TiMo4Ga2 [Pmm2]
functional: DFT-r2SCAN
volume per atom: 15.2 Å³/atom

orthorhombic MnPdPt [Pnma]
functional: DFT-r2SCAN
volume per atom: 14.8 Å³/atom

tetragonal CoVMoN4 [P4_122]
functional: DFT-r2SCAN
volume per atom: 9.8 Å³/atom

rhombohedral Mn4Cu3Sn [R-3m]
functional: DFT-r2SCAN
volume per atom: 14.4 Å³/atom

Ba2VO4 [I4/mmm]
functional: r2SCAN+U
volume per atom: 15.2 Å³/atom

monoclinic SrCaLu2O5 [P2_1/m]
functional: DFT-r2SCAN
volume per atom: 14.1 Å³/atom

In2VAsSe6 [Pm]
functional: r2SCAN+rVV10
volume per atom: 26.4 Å³/atom

rhombohedral Co2O3 (cobalt(III) oxide) [R-3c]
functional: DFT-r2SCAN
volume per atom: 8.4 Å³/atom

cubic MnN2 [Pa-3], no spin
functional: DFT-r2SCAN
volume per atom: 8.1 Å³/atom

TiMoBe4 [P63/mmc]
functional: DFT-PBEsol
volume per atom: 10.4 Å³/atom

hexagonal FeRuSi [P-62m]
functional: DFT-r2SCAN
volume per atom: 12.8 Å³/atom

NaY(CO3)2 [Pmc21]
functional: DFT-HSE06
volume per atom: 11.5 Å³/atom

orthorhombic Zr4WMo3B4N4 [Pmm2]
functional: DFT-r2SCAN
volume per atom: 11.2 Å³/atom

trigonal SiTe3 [P3_2], no spin
functional: r2SCAN+rVV10
volume per atom: 33.9 Å³/atom

hexagonal RbAu (rubidium auride) [P6_3/mmc]
functional: DFT-r2SCAN
volume per atom: 42.0 Å³/atom
experiment: RbAu (Pm-3m): volume 34.41 Å³/atom (293 K, diffraction)

cubic Ta7Si [Im-3m]
functional: DFT-r2SCAN
volume per atom: 17.3 Å³/atom

monoclinic Ta3Te5 [P2_1/m], no spin
functional: r2SCAN+rVV10
volume per atom: 27.4 Å³/atom

tetragonal AgThNTe [P4/nmm]
functional: DFT-r2SCAN
volume per atom: 22.2 Å³/atom

tetragonal HfSiF8 [P4_2/m]
functional: r2SCAN+rVV10
volume per atom: 14.7 Å³/atom

hexagonal TiNiSi [P-62m]
functional: DFT-r2SCAN
volume per atom: 12.9 Å³/atom
experiment: TiNiSi (Pnma): volume 13.19 Å³/atom (diffraction)

orthorhombic YIrB [P2_12_12_1]
functional: DFT-r2SCAN
volume per atom: 16.0 Å³/atom

ordered spinel Li2NiMn3O8
functional: r2SCAN+U
volume per atom: 9.7 Å³/atom

triclinic InWO3 [P-1]
functional: DFT-r2SCAN
volume per atom: 16.1 Å³/atom

Cr2Ga7Ge [R-3m]
functional: DFT-r2SCAN
volume per atom: 17.4 Å³/atom